Computed values

According to DFT-r2SCAN, the HZO(111) surface (P2$_{1}$) has a surface energy of 1.39 J/m².
According to DFT-r2SCAN, LaPdSbO6 (P312) has a density of 6.19 g/cm³, an energy above competing phases of -38 meV/atom and a cohesive energy of 4.98 eV/atom.
According to DFT-r2SCAN, Rb$_{2}$MnF$_{5}$ (P4/mmm) has a volume of 19.0 Å³ per atom.
According to anisotropic Eliashberg theory in PBEsol, BaCaCd$_{4}$ (P6/mmm) has a superconducting temperature by anisotropic Eliashberg theory of 1.1 K.
According to DFT-r2SCAN, Er$_{4}$GaS$_{2}$ (Cmcm) has a shear modulus of 43 GPa and a Young's modulus of 110 GPa.
At the Boltzmann equation in r2SCAN level, Cs$_{4}$FeGa$_{3}$S$_{8}$ (P1) (remark: without scattering by spins) shows a ratio of the best direction's lattice thermal conductivity to the worst's at 300 K by the Boltzmann equation in r2SCAN of 6.44, a lattice thermal conductivity in its worst direction at 300 K by the Boltzmann equation in r2SCAN of 0.47 W/(m K) and a mean lattice thermal conductivity in r2SCAN at 300 K of 1.31 W/(m K).
At the DFT-HSE06 level, MnTiO$_{4}$ (P2$_{1}$/c) shows a highest vibration at Γ, without the longitudinal shift, in HSE06 of 821 cm⁻¹, a strength of the strongest infrared line in HSE06 of 3792 km/mol per formula unit, a strength per volume of all the infrared lines in HSE06 of 206.95 km/mol per Å³, a share of the strongest infrared line in the strength of all, in HSE06 of 31 % and a frequency of the strongest infrared line in HSE06 of 354 cm⁻¹.
At the Boltzmann equation in PBEsol level, Ca3Bi2Ge3O12 (Ia-3d) (temperature: 300) shows a mean lattice thermal conductivity at 300 K by the Boltzmann equation in PBEsol of 1.45 W/(m K), a lattice thermal conductivity in its worst direction at 300 K by the Boltzmann equation in PBEsol of 1.45 W/(m K), a ratio of the best direction's lattice thermal conductivity to the worst's at 300 K by the Boltzmann equation in PBEsol of 1.00, a mean width of the phonons, as a share of their frequency, at 300 K by the Boltzmann equation in PBEsol of 4.94 % and a share of the lattice thermal conductivity that is tunnelling between modes at 300 K by the Boltzmann equation in PBEsol of 53.57 %.
At the DFT-r2SCAN level, Y$_{4}$GeS$_{3}$ (R$\bar{3}$m) shows a bulk modulus of 84 GPa.
According to DFT-r2SCAN, AgIn$_{3}$P$_{2}$Te$_{2}$ (P$\bar{4}$m2) has a bulk modulus of 53 GPa.
At the DFT-r2SCAN level, Y$_{2}$GaP (Cmcm) shows a shear modulus of 50 GPa and a Young's modulus of 124 GPa.
At the DFT-r2SCAN level, Hg$_{7}$In (Fm$\bar{3}$m) shows a formation energy of 0.00 eV per atom.
According to DFT-r2SCAN, the platinum manganese(110) surface (P4/mmm) has a surface energy of 2.09 J/m².
According to optB86b-vdW, BaIrIn$_{2}$ (Cmcm) has a volume of 25.6 Å³ per atom. In the lab, it shows a volume of 25.71 Å³/atom (diffraction).
According to DFT-r2SCAN, the MgMn$_{2}$Sb$_{2}$(10$\bar{1}$2) surface (P$\bar{3}$m1) (remark: may be polar) has a surface energy of 0.66 J/m².
At the DFT-r2SCAN level, Zr$_{3}$AlC$_{2}$ MAX phase shows a bulk modulus of 150 GPa.